According to PET-OMat-S (machine-learned potential), TiWCo6 [P4/mmm] has a bulk modulus of 210 GPa.
According to WC, TiVSi4 [P21/m] (remark: doubtful: it includes the strain energy of another functional's geometry) has a formation energy per atom of -0.48 eV/atom.
At the GW (G0W0@LDA) level, cubic perovskite rubidium zinc fluoride (-1% biaxial strain parallel to (110)) shows a computed minimum direct energy gap of 8.875 eV.
According to rSCAN, NbTi2Si2Ge [P2/m] (+4.5% biaxial strain in (001), no Poisson relaxation) has a near-Fermi-level density of states (DOS, window half-width ≈ 0.2 eV) of 0.485 states/eV per atom.
According to r2SCAN, Hf2ZrTiO8 [I-42m] (uniaxially strained by +2% along [110]) (remark: doubtful) has an average electron effective mass of 2.47 m0.
At the MACE-MPA-0+D3(BJ) (machine-learned potential) level, ordered Sn0.5Ge0.5F4 [C2/m] (uniaxial [010] strain of +2%, laterally clamped) shows an energy relative to the unstrained structure of 3.796 meV per atom and a uniaxial tensile stress (negative in compression) of 4.238 GPa.
At the LDA level, AgSbSe2 (silver antimony selenide) [P4/mmm] (uniaxially strained by +0.75% along [110]) shows a near-Fermi-level density of states (DOS, window half-width ≈ 0.2 eV) of 0.274 states/eV per atom, an average Fermi velocity of 4.390 10⁵ m/s, an energy relative to the unstrained structure of 0.509 meV per atom and a uniaxial tensile stress (negative in compression) of 0.953 GPa.
At the PBEsol+D3 level, In2NP [P-4m2] shows a V/N of 19.6 Å³/atom.
According to PBEsol, La3Ti2N3O4 [I-4m2] (-3% biaxial strain parallel to (001)) has a perpendicular strain ε⊥ along the (001) normal of 3.073 %.
At the r2SCAN level, Li4Co3OF8 [Cm] (+2% biaxial strain in (100), no Poisson relaxation) shows a net spin moment of 0.56 μB per atom.
At the PBE level, MnZn2Te3 [Cm] (uniaxially strained by -1.6% along [100]) shows a highest spin moment of any atom of 4.137 μB, an energy relative to the unstrained structure of 1.196 meV per atom and a uniaxial tensile stress (negative in compression) of -0.799 GPa.
According to rev-vdW-DF2, MnPO3 [C2/m] has a net spin moment of 0.00 μB per atom.
At the PBE level, Ba2WO5 [Pnma] shows a formation energy per atom of -2.68 eV/atom.
At the PBEsol level, HfZrTi2Se8 [Pmm2] shows a net spin moment of 0.08 μB per atom.
At the PBE0@PBE level, cubic perovskite LAO (+2.25% shear, axes [110] and [001]) shows a computed energy band gap of 5.75 eV. In experiments on unstrained LaAlO3 (perovskite), the band gap is 5.6 eV (d-state bandgap).
At the PBEsol level, PtZnAl4 [I422] (uniaxially strained by -0.8% along [001]) shows a near-Fermi-level density of states (DOS, window half-width ≈ 0.2 eV) of 0.343 states/eV per atom.
According to HSE06, a freestanding sheet of Bi2S3 (bismuth(III) sulfide) has a computed minimum direct energy gap of 2.042 eV.
At the PBE level, Si4GeC3 [P-43m] shows a V/N of 12.9 Å³/atom.
At the PBEsol level, Pb2TiTaO6 [P4/mmm] (uniaxially strained by +0.8% along [110]) shows a near-Fermi-level density of states (DOS, window half-width ≈ 0.2 eV) of 0.291 states/eV per atom, an energy relative to the unstrained structure of 0.246 meV per atom and a uniaxial tensile stress (negative in compression) of 1.060 GPa.
At the PBE level, ordered Hf0.5Zr0.5O2 [P-4m2] (uniaxially strained by -1.5% along [001]) (remark: doubtful) shows a lowest zone-center optical phonon frequency (negative if imaginary) of 81.92 1/cm.
At the PET-OMAD-S (machine-learned potential) level, CdHgZnS3 [Cm] shows a V/N of 22.9 Å³/atom.
At the LDA level, α-gallium nitride shows a V/N of 11.1 Å³/atom. In experiments on it, the volume is 11.52 Å³/atom (diffraction).
According to PBEsol, PtIr2Al6 [Pmmm] (-0.5% biaxial strain in the (001) plane) has a computed energy band gap of 0.00 eV.
According to GW (G0W0@PBE), PbSi2C3 [P3m1] has a computed energy band gap of 0.81 eV.